First-principles data

[HSE06 with spin-orbit coupling where it matters, over all directions] chernovite-(Y) (YAsO4): CBM effective mass = 0.48 m_0
[DFT (r2SCAN)] GaNi5Te2 (I4/mmm, #139): crystal density = 7.63 g/cc, decomposition energy (negative if stable) = -43 meV per atom, E_coh = 4.10 eV atom⁻¹, Fermi-level density of states = 0.34 per eV per atom
[DFT (r2SCAN)] Ti31RhSc8N40 (P4/m, #83): atomic volume = 10 Å³/atom
[r2SCAN+rVV10] Ta2Pd3Te5 (Pnma): heat of formation = -0.5 eV atom⁻¹
[DFT (r2SCAN)] Pt2Al3 (P-3m1): compression modulus = 169 GPa
[DFT (r2SCAN)] Ho3Pt2 (P4/mbm), (301) surface: vacuum work function = 3.2 eV
[DFT (r2SCAN)] Co3Ge2 (R-3m, #166): largest local moment = 1.15 Bohr magnetons, net magnetization = 0.00 T, magnitude of the spin polarization at the Fermi level = 0.00 %, FM stabilisation energy against the most favourable competing order = -28 meV per magnetic atom
[DFT (r2SCAN)] (1-10)-oriented RhSc6Bi8Sr16TlO48 surface (P-1, #2) (remark: may be polar): surface energy γ = 1.2 J m⁻²
[DFT (r2SCAN)] (010)-oriented Ga6Mn surface (P21/m, #11) (remark: perhaps lowered by a distortion): surface energy γ = 0.8 J m⁻²
[r2SCAN+rVV10] (11-2)-oriented Y2C3Te surface (C2/m, #12): valence band maximum below the vacuum level = 4.1 eV
[hybrid DFT (HSE06)] OsNbAs (F-43m, #216): calculated smallest valence-to-conduction band separation at the same k-point = 2.18 eV, calculated band gap with SOC = 0.92 eV
[DFT (r2SCAN)] NbScO4 (C2/m, #12): ⟨γ⟩_Wulff = 0.78 J m⁻², proportion of the equilibrium particle surface occupied by the dominant facet type = 41 %, Wulff shape flatness = 1.02, elongation of the equilibrium morphology = 1.25, sphericity of the equilibrium crystal shape = 0.83, energy of formation of a 5 nm nanocrystal = -3.254 eV atom⁻¹
[DFT (r2SCAN)] VFe2Si (P42/mmc, #131): net magnetic moment μ = 1.1 μB/atom
[DFT (r2SCAN)] ZrY3N4 (Pm-3m, #221): net magnetic moment μ = 0.0 μB/atom
[DD-RSH-CAM with spin-orbit coupling] Cd3Cs2S4 (Ccce, #68): offset of the lowest direct gap above the band gap calculated with DD-RSH-CAM = 0.00 eV
[r2SCAN+U] gamma-V2Cu2O7: atomic volume = 12 Å³/atom; vs lab value: volume = 12.24 Å³/atom (diffraction)
[DFT (r2SCAN)] Al2PdIr3RhZr2KSbAs (P3m1, #156): net magnetic moment μ = 0.0 μB/atom
[DFT (r2SCAN)] Co4ScSi2 (P42/mnm, #136): atomic volume = 13 Å³/atom
[DFT (r2SCAN)] HP2O3 (P-1, #2), spin polarization neglected: crystal density = 1.77 g/cc, E_coh = 4.46 eV atom⁻¹
[r2SCAN+rVV10] Nb8Tl11Se16 (R3m, #160): net magnetic moment μ = 0.0 μB/atom
[DFT (r2SCAN)] Ti6BAs2 (P-62m, #189): atomic volume = 15 Å³/atom
[DFT (r2SCAN)] MgAuScO3 (R3m): net magnetic moment μ = 0.0 μB/atom
[DFT (r2SCAN)] Ta2Hg2O7 pyrochlore: atomic volume = 13 Å³/atom
[DD-r2SCANH with spin-orbit coupling] Ag2S3 (Fdd2, #43): DD-r2SCANH minimum direct gap minus fundamental gap = 0.06 eV
[DFT (r2SCAN)] In2Ca8O11 (P-1, #2): crystal density = 4.14 g/cc, decomposition energy (negative if stable) = 40 meV per atom, E_coh = 5.37 eV atom⁻¹
[r2SCAN+U] WO3 (P212121, #19): crystal density = 5.71 g/cc; vs lab value: WO3 (P21/c): density = 7.16 g/cm³ (crystalline, approximate)
[DFT (r2SCAN)] Sr2Y2C5N10 (C2/m, #12): atomic volume = 14 Å³/atom
[r2SCAN+rVV10] Al2Pr2SrO7 (I4/mmm, #139): CBM effective mass = 0.60 m_0
[DFT (r2SCAN)] (0001)-oriented Fe6Ta7 surface (R-3m, #166) (remark: on the Ta side of (0001), next to Ta): CH4 dissociation barrier starting from the gas-phase molecule at the r2SCAN level = 0.25 eV, ΔE‡_diss(CH4*, r²SCAN) = 0.42 eV, ETS(CH4 dissociation, r²SCAN) = 0.25 eV, r2SCAN energy of CH4 fragments coadsorbed on neighboring sites = -0.95 eV
[hybrid DFT (HSE06)] Nb3Ag2O7F3 (Cc, #9): calculated bandgap = 3.1 eV
[r2SCAN+rVV10] CsSbTe2 (R3m, #160): atomic volume = 39 Å³/atom
[DFT (r2SCAN)] fergusonite TaHoO4 (C2/c, #15): heat of formation = -3.6 eV atom⁻¹